Calculated properties

Calculations on orthorhombic Ca₃Sb₂ (Pnma) with r²SCAN+rVV10 yield a formation energy of -1.22 eV/atom. Experiment gives Ca3Sb2 (hexagonal, P-3m1) a formation enthalpy of -728 kJ/mol, or -1.509 eV/atom (298 K).
Calculations on monoclinic YTiO₃Br (C2/m) with r²SCAN yield a formation energy of -3.29 eV/atom.
Calculations on hexagonal Li₂O₂ (P6₃/mmc) with r²SCAN yield a formation energy of -1.52 eV/atom. As measured, it has a formation enthalpy of -151.9 kcal/mol, or -1.647 eV/atom (298 K).
With r²SCAN+U, we obtain for Mn7SiO12 (I41/acd) a formation energy of -2.23 eV/atom. Experiment gives it a formation enthalpy of -2.2076 eV/atom (braunite, 298.15 K).
With r²SCAN+rVV10, we obtain for CaBeZnAs2 (P-3m1) a formation energy of -0.76 eV/atom.
With r²SCAN, we obtain for orthorhombic CaMgSi (Pnma) a formation energy of -0.51 eV/atom.
Calculations on trigonal Cs₆Gd₄O₉ (P3̄) with r²SCAN yield a formation energy of -2.49 eV/atom.
With r²SCAN, we obtain for orthorhombic Cs₂Ag₂GeS₄ (Pccm) a formation energy of -0.79 eV/atom.
Calculations on rhombohedral ScHf₂S₆ (R3̄m) with r²SCAN yield a formation energy of -1.68 eV/atom.
With r²SCAN+rVV10, we obtain for rhombohedral Pm₂SnI₂ (R3̄m) a formation energy of -1.35 eV/atom.
Calculations on ScRuSi (Pnma) with r²SCAN yield a formation energy of -0.93 eV/atom.
With r²SCAN, we obtain for CaCl2-type PtO₂ a formation energy of -0.62 eV/atom. As measured, PtO2 (phase not stated) has a formation enthalpy of -133.98 kJ/mol (298 K).
Calculations on triclinic KBaScGe₂O₇ (P1̄) with r²SCAN yield a formation energy of -2.58 eV/atom.
Calculations on Si5O9Br2 (R3m) with r²SCAN yield a formation energy of -2.64 eV/atom.
With r²SCAN, we obtain for ZnAl (P4/nmm) a formation energy of 0.02 eV/atom.
Calculations on hexagonal Y₃CuAg₂In₃ (P6̄2m) with PBEsol yield a formation energy of -0.50 eV/atom.
With r²SCAN+rVV10, we obtain for L12 ScAl₃ (Pm3̄m) a formation energy of -0.48 eV/atom. When it is measured, the formation enthalpy is -174 kJ/mol (L12 ordered cubic, 300 K).
With vdW-DF-cx, we obtain for CaPbGe2Cl14 (P-31c) a formation energy of -1.22 eV/atom.
Calculations on cubic Li₂RaBaH₆ (Fm3̄m) with r²SCAN yield a formation energy of -0.59 eV/atom.
Calculations on monoclinic Cs₂PbO₂ (P2₁/c) with r²SCAN+rVV10 yield a formation energy of -1.40 eV/atom.
Calculations on tetragonal Be₆Te₄I₃Br (I4̄2d) with r²SCAN+rVV10 yield a formation energy of -0.58 eV/atom.
With r²SCAN, we obtain for K3ZnAlO4 (I222) a formation energy of -2.02 eV/atom.
With r²SCAN, we obtain for tetragonal Pt₂O₃F₂ (I4₁) (spin polarization neglected) a formation energy of -0.85 eV/atom.
Calculations on tetragonal CsPdPtGe₂ (I4mm) with r²SCAN+rVV10 yield a formation energy of -0.23 eV/atom.